compound	symmetry	case	method	remark	mean atomic volume [Å^3/atom]	measured
Sc₄CoCu₃	P4/mmm	(001)-plane biaxial strain: -3.6%	MACE-MPA-0 (machine-learned potential)	-	16	-
C₁₈H₁₀F₃NO₆S₄	P1̄	-	PET-OMat-S+D3(BJ) (machine-learned potential)	-	12	volume = 11.74 Å³/atom (300 K, diffraction)
La₅Nb₂O₁₂	C2/m	-	r2SCAN meta-GGA	-	16	-
Ba₄Ni	Fdd2	-	GGA-PBEsol	-	48	-
FeCo10Ni	Pmm2	-	HSE06 hybrid DFT	doubtful: the cell isn't fully relaxed	12	-
Hf4Co2Cu	R-3m	-1.2% uniaxial strain along [0001]	PET-MAD-S 1.6 (machine-learned potential)	-	17	-
UCo₃	R3̄m	-	CHGNet 0.3.0 (machine-learned potential)	-	13	-
IrNiSi	P4/nmm	under 6 GPa	BEEF-vdW	-	12	-
ZrMoSn₂S₈	C2/m	+1.2% uniaxial strain parallel to [100]	r2SCAN meta-GGA	-	23	-
Li₅NI₂	Immm	-	LAK	-	21	-
La2PdPtGe2N2	P-4m2	-	GGA-PBEsol	-	17	-
NiAl2Cu3	Pmmm	-	HSE06 hybrid DFT	-	12	-
Be₃SeTe₂	Cc	-	PET-MAD-S 1.6 (machine-learned potential)	-	21	-
Mg2LiAlSe4	I-42m	-	MACE-MPA-0+D3(BJ) (machine-learned potential)	-	24	-
NpH₃	P3̄m1	-	DFT-LDA	-	9	-
Pd₆FeAl₂	Fmmm	-	SevenNet-0 (machine-learned potential)	doubtful: it relaxed to a cell whose proportions differ from the given one's by over 8%	15	-